1T-HfSe2 in P-3m1, -0.75% biaxial strain parallel to (0001); DFT-LDA (remark: without LO-TO splitting); highest Γ-point phonon frequency: 224 1/cm
rhombohedral Cd2Mg3S3Se2 in R3m; PET-OMAD-S (machine-learned potential) (remark: without LO-TO splitting); highest Γ-point phonon frequency: 376 1/cm
orthorhombic CHf2MoN2 in Imm2; PET-OMat-S (machine-learned potential) (remark: without LO-TO splitting); highest Γ-point phonon frequency: 659 1/cm
KNaH2O2 in Pm; PBE+D3 (remark: without LO-TO splitting); highest Γ-point phonon frequency: 3610 1/cm
CdZn3SeTe3 in P3m1; MACE-MPA-0 (machine-learned potential) (remark: without LO-TO splitting); highest Γ-point phonon frequency: 186 1/cm
tetragonal aluminum bismuth arsenide (Al2BiAs) in P-4m2; SevenNet-l3i5 (machine-learned potential) (remark: without LO-TO splitting); highest Γ-point phonon frequency: 303 1/cm
hexagonal gallium nitride (GaN) in P6_3/mmc; DFT-LDA (remark: without LO-TO splitting); highest Γ-point phonon frequency: 798 1/cm; vs experimental value: GaN (F-43m): highest zone-centre phonon = 552 cm⁻¹
WN2 in P-6m2, +2% uniaxial strain along [1-100]; GGA-PBEsol (remark: without LO-TO splitting); highest Γ-point phonon frequency: 1084 1/cm
orthorhombic scandium gallium aluminum nitride (ScGaAlN3) in Imm2; SevenNet-l3i5 (machine-learned potential) (remark: without LO-TO splitting); highest Γ-point phonon frequency: 627 1/cm
monoclinic ordered In0.875Al0.125N in Cm; GFN1-xTB (tight binding) (remark: without LO-TO splitting); highest Γ-point phonon frequency: 458 1/cm
rhombohedral lanthanum lead tin oxide (La2PbSnO6) in R-3; SevenNet-l3i5 (machine-learned potential) (remark: without LO-TO splitting); highest Γ-point phonon frequency: 565 1/cm
tetragonal indium gallium aluminum nitride (In4Ga3AlN8) in P-4; PET-MAD-S 1.6 (machine-learned potential) (remark: without LO-TO splitting); highest Γ-point phonon frequency: 695 1/cm
Ru2CoNiGe4 in R-3m; SevenNet-0 (machine-learned potential) (remark: doubtful: it relaxed to a cell whose proportions differ from the given one's by over 8%; without LO-TO splitting); highest Γ-point phonon frequency: 184 1/cm
tetragonal intermetallic CoNiIn2 in P4/mmm, -0.8% biaxial strain parallel to (001); MACE-MPA-0 (machine-learned potential) (remark: without LO-TO splitting); highest Γ-point phonon frequency: 173 1/cm
orthorhombic hafnium tin oxide (HfSnO4) in Cmmm; GGA-PBE (remark: without LO-TO splitting); highest Γ-point phonon frequency: 724 1/cm
ScBiSe2Te in R3m; optB88-vdW (remark: without LO-TO splitting); highest Γ-point phonon frequency: 238 1/cm
triclinic scandium tantalum oxide (ScTaO4) in P-1; SevenNet-l3i5 (machine-learned potential) (remark: without LO-TO splitting); highest Γ-point phonon frequency: 768 1/cm
rhombohedral O6PbSb2 in R3; r2SCAN+rVV10 (remark: without LO-TO splitting); highest Γ-point phonon frequency: 724 1/cm
Sn2GeSe6 in P-31m, +2.4% biaxial strain in the (0001) plane, other dimensions held; DFT-LDA (remark: without LO-TO splitting); highest Γ-point phonon frequency: 250 1/cm
trigonal gallium aluminum phosphide (Ga2AlP3) in P3m1, +1% biaxial strain parallel to (0001); GFN1-xTB (tight binding) (remark: without LO-TO splitting); highest Γ-point phonon frequency: 378 1/cm
monoclinic N2OZr2 in P2_1/m; r2SCAN meta-GGA (remark: without LO-TO splitting); highest Γ-point phonon frequency: 683 1/cm
tetragonal strontium zirconium tin oxide (Sr3Zr2SnO9) in P4/mmm; MACE-MPA-0 (machine-learned potential) (remark: without LO-TO splitting); highest Γ-point phonon frequency: 768 1/cm
orthorhombic CSi in Amm2, +3% biaxial strain parallel to (001); Tersoff (force field) (remark: doubtful: the result may have an error that comes from the set-up or the analysis; without LO-TO splitting); highest Γ-point phonon frequency: 1560 1/cm; vs experimental value: unstrained CSi (3C (zinc blende), F-43m): highest zone-centre phonon = 797.5 cm⁻¹ (292 K, FTIR reflectance)
zinc-blende InP in F-43m, -2% uniaxial strain along [110]; GFN1-xTB (tight binding) (remark: without LO-TO splitting); highest Γ-point phonon frequency: 338 1/cm; vs experimental value: unstrained InP (zinc blende (B3), F-43m): highest zone-centre phonon = 306.9 cm⁻¹ (confocal micro-Raman)